First-principles data

| formula | space group | functional | volume [Å³/atom] | experiment |
|---|---|---|---|---|
| InAuNa$_2$Cl$_6$ | P1, no. 1 | r2SCAN+rVV10 | 25.0 | - |
| RuZr$_4$Hf | C2/m, no. 12 | r2SCAN | 20.9 | - |
| La6NiCl11 | C2/m | r2SCAN+rVV10 | 27.4 | - |
| Fe$_3$Na$_7$O$_8$ | P$\bar{1}$, no. 2 | r2SCAN+U | 13.4 | volume = 13.67 Å³/atom (diffraction) |
| Ag$_5$Cu$_3$ | P4mm, no. 99 | r2SCAN | 15.1 | - |
| SnMnTe$_2$ | R$\bar{3}$m, no. 166 | r2SCAN+rVV10 | 28.1 | - |
| LiZnPSe4 | I-4 | r2SCAN+rVV10 | 24.3 | - |
| Hg$_3$Rb$_2$Cl$_8$ | C2/m, no. 12 | r2SCAN+rVV10 | 31.1 | - |
| Ga$_2$CuPdSr | I$\bar{4}$m2, no. 119 | r2SCAN | 19.7 | - |
| C$_{13}$H$_{18}$F$_3$NO$_4$ | P2$_1$, no. 4 | r2SCAN+rVV10 | 8.5 | - |
| SnTeSe | Pnma, no. 62 | r2SCAN+rVV10 | 31.9 | - |
| Ga$_3$RhSc$_2$YGe$_2$ | Amm2, no. 38 | r2SCAN | 18.0 | - |